Crystal & Symmetry & System & Theory & Remark & Volume per atom [A^3/atom] & lab value \\
\hline
YWO4 & Cmmm & - & DFT-r2SCAN & - & 13 & - \\
zinc-blende manganese telluride & - & - & PET-OMat-S (machine-learned potential) & - & 32 & MnTe (P63/mmc): volume = 26.62 Å³/atom (diffraction) \\
Fe2PtPd & P4/mmm & - & HISS & doubtful: it relaxed to a cell whose proportions differ from the given one's by over 8% & 15 & - \\
SrPtCu4 & P-6m2 & - & DFT-HSE06 & - & 17 & - \\
AlTe & R-3m & -0.75% biaxial strain in the (0001) plane & PBEsol+D3 & - & 30 & - \\
SrBi2O4 & C2/m & - & r2SCAN+D3(BJ)-ATM & - & 18 & - \\
Ba3BeN2O & P4/mmm & - & MACE-MPA-0 (machine-learned potential) & - & 21 & - \\
Sb2SnSe5 & P1 & - & SevenNet-l3i5+D3(BJ) (machine-learned potential) & - & 31 & - \\
PbGaAlO4 & P4/nbm & - & DFT-r2SCAN & - & 15 & - \\
PtRh3 & Pm-3m & - & DFT-r2SCAN & - & 14 & - \\
ordered HgSe0.4Te0.6 & R3m & -0.75% strain applied along the [1-100] axis & DFT-HSE06 & - & 33 & - \\
Sc2PdAg & Fm-3m & - & r2SCAN+rVV10 & - & 19 & - \\